## PbTi₃O₇ (space group P2₁/m)
HSE06 results
computed direct gap E_g^dir: 3.79 eV
density ρ: 5.77 g/cc
formation energy ΔE_cp relative to the most competing phases: -3 meV per atom
measured: density 5790 kg/m³ (monoclinic)

## Ba₂La₂Cu₂Ti₂O₁₁ (space group P4/mmm)
r2SCAN+U results
computed band gap: 1.16 eV

## Sr₂LuOsO₆ (space group P2₁/c)
HSE06 results
density ρ: 7.87 g/cc

## K₂ZnTe₂ (space group P4̄m2)
G0W0 with the Wannier-Mott model (from r2SCAN) results
remark: with the binding by the Wannier-Mott model
computed optical band gap (G0W0-BSE): 2.01 eV
G0W0-BSE energy of the first direct exciton: 2.01 eV
measured: K2ZnTe2 (Ibam): band gap 3.0 eV (powder, optical)

## Ga₂Si₂O₇ (space group C2/c)
r2SCAN results
atomic volume: 11.1 Å3/atom

## BaRh₃Sn₂ (space group P6/mmm), (101̄0) surface
r2SCAN results
WF: 2.71 eV

## MnC₄H₂N₈·6H₂O (space group P1̄)
derived from the RPA on the spins' coupling (on r2SCAN+U's orbitals) results
remark: too small to rank the orders
E_FM − E_AFM for the lowest antiparallel configuration (RPA): 0.0 meV per magnetic atom

## Ti₅In₂Sb (space group Fmmm)
r2SCAN+rVV10 results
remark: the crystal is unstable
−ΔE_rxn for F₂ uptake: 10.10 eV per molecule

## Ca3Al3N5 (space group P-1)
r2SCAN results
r2SCAN electronic dielectric constant: 4.80

## Y₂In (space group P6₃/mmc)
r2SCAN results
density ρ: 5.70 g/cc
formation energy ΔE_cp relative to the most competing phases: -3 meV per atom
E_coh per atom: 4.04 eV atom⁻¹
D(E_F): 0.59 per eV per atom

## CdCr₂SeS₃ (space group Imm2)
r2SCAN results
shear modulus G: 33 GPa
modulus of elasticity: 87 GPa

## ε-Ag₃Sn, (021) surface
r2SCAN results
surface energy γ: 0.70 J/m2

## UCuP2 (space group I4/mmm)
r2SCAN results
enthalpy of formation: -0.80 eV atom⁻¹

## HfZrCo₄B₄ (space group P4/mmm), (112) surface, without spin polarization
r2SCAN results
WF: 4.63 eV

## C12H7O3F (space group P-1), (100) surface
r2SCAN+rVV10 results
surface energy γ: 0.14 J/m2

## Pd₄Al₃Ge (space group R3)
r2SCAN results
atomic volume: 14.6 Å3/atom

## (NO)(BrF₄) (space group I4cm)
r2SCAN+rVV10 results
density ρ: 3.09 g/cc
formation energy ΔE_cp relative to the most competing phases: -25 meV per atom
E_coh per atom: 2.63 eV atom⁻¹

## SiClF3 (space group Cmc21), (110) surface
r2SCAN+rVV10 results
valence band maximum below the vacuum level: 8.83 eV

## Li₄V₃OF₁₁ (space group P1)
r2SCAN+U results
max. atomic moment: 1.58 μB
net magnetization: 0.00 T
E(lowest non-FM order) − E(FM): -2 meV per magnetic atom

## Ca₃P₄ (space group Fdd2)
derived from diffusion Monte Carlo on cohesion (with LDA's fixed nodes) and from the RPA on formation and cohesion (on r2SCAN's orbitals) results
cohesive-energy deficit in the random-phase approximation (RPA): 0.09 eV atom⁻¹

## Cu₂SiSe₃ (space group Cc), (010) surface
r2SCAN+rVV10 results
surface energy γ: 0.54 J/m2

## LaCu4Ga (space group Cmmm)
r2SCAN results
enthalpy of formation: -0.27 eV atom⁻¹

## TlYS2 (space group R-3m)
an optimally tuned hybrid (PBE-based, with a spin-orbit correction) results
computed E_g^dir − E_g (optimally tuned hybrid): 1.20 eV

## Mg4Rh3Au (space group I4/mmm), (100) surface
r2SCAN results
surface energy γ: 1.55 J/m2